At the r²SCAN+U level, AgNiF3 (space group R-3) shows a ΔE_f of -1.83 eV/atom.
At the r²SCAN+U+rVV10 level, Li3Ni4O7 (space group R3) shows a ΔE_f of -1.44 eV/atom.
At the r²SCAN+U level, double perovskite Ba2MgUO6 shows a ΔE_f of -3.31 eV/atom. In the lab, Ba2MgUO6 (Fm-3m) shows a formation enthalpy of -3245.9 kJ/mol (perovskite type, 298.15 K, solution calorimetry).
According to r²SCAN, EuGaO3 (space group Pnma) has a ΔE_f of -2.63 eV/atom.
At the r²SCAN level, SrMnHf2O6 (space group Pmc21) shows a ΔE_f of -3.29 eV/atom.
According to r²SCAN+rVV10, K6BiH2Br (space group Pmn21) has a ΔE_f of -0.71 eV/atom.
According to r²SCAN+rVV10, Sr3Hg3Bi4 (space group I-43d) has a ΔE_f of -0.65 eV/atom.
At the r²SCAN level, InGaI2 (space group Pmma) shows a ΔE_f of -0.42 eV/atom.
At the r²SCAN level, Mn2Ni2GeAs (space group P-4m2) shows a ΔE_f of -0.34 eV/atom.
At the r²SCAN level, Li2TiTeO6 (space group R3) shows a ΔE_f of -2.17 eV/atom.
At the GGA-PBE level, Mg3Ir2Ga3 (space group P-6m2) shows a ΔE_f of -0.42 eV/atom.
At the r²SCAN level, CrCl2 (space group Pnnm) shows a ΔE_f of -1.40 eV/atom. As measured, it has a formation enthalpy of -94.56 kcal/mol (298 K).
According to r²SCAN, K2PbBi3 (space group P63/mmc) has a ΔE_f of -0.35 eV/atom.
At the HSE level, NaBiF4 (space group P4/mmm) shows a ΔE_f of -2.60 eV/atom.
According to GGA-PBE, ScTi2VZn2 (space group P4/mmm) has a ΔE_f of -0.17 eV/atom.
According to r²SCAN+rVV10, Ba2RuPo6 (space group Fm-3m) has a ΔE_f of -0.65 eV/atom.
At the r²SCAN+D4 level, C2N2S2ClF3 (space group P-1) shows a ΔE_f of -0.60 eV/atom.
According to r²SCAN, CeRu2P2 (space group I4/mmm) has a ΔE_f of -1.11 eV/atom.
At the GGA-PBE level, Nb5AlSn2 (space group I4/mcm) shows a ΔE_f of -0.23 eV/atom.
According to r²SCAN+rVV10, Cs2SbBrCl4 (space group Cm) has a ΔE_f of -1.70 eV/atom.
According to r²SCAN, LiPt2B2 (space group I4/mmm) has a ΔE_f of -0.40 eV/atom.
At the HSE level, tetragonal YOF shows a ΔE_f of -4.04 eV/atom. When YOF (R-3m) is measured, the formation enthalpy is -1235 kJ/mol, or -4.266 eV/atom (powder, 298 K, oxide melt drop solution calorimetry).
According to r²SCAN, TlMnSe2 (space group P-3m1) has a ΔE_f of -0.66 eV/atom.
At the r²SCAN level, Ti2IrSi2 (space group C2/m) shows a ΔE_f of -0.87 eV/atom.
According to r²SCAN, Gd3AlO6 (space group Cmc21) has a ΔE_f of -3.64 eV/atom.
According to r²SCAN+U, MnTi2GeO6 (space group R3) has a ΔE_f of -2.56 eV/atom.
According to GGA-PBE, KAgSe (space group Cmcm) has a ΔE_f of -0.70 eV/atom.
At the r²SCAN level, V2OsN (space group P63/mmc) shows a ΔE_f of -0.82 eV/atom.
At the r²SCAN level, Na3CaNi4O8 (space group C2/m) shows a ΔE_f of -1.56 eV/atom.
According to HSE, CaSeO4 (space group I41/a) has a ΔE_f of -1.69 eV/atom. In the lab, CaSeO4 (phase not stated) shows a formation enthalpy of -1112.1 kJ/mol (powder, 298 K, solution calorimetry).
At the r²SCAN level, Y2RhIn8 (space group P4/mmm) shows a ΔE_f of -0.54 eV/atom.
At the GGA-PBE level, ZnS2O7 (space group P21) shows a ΔE_f of -1.28 eV/atom.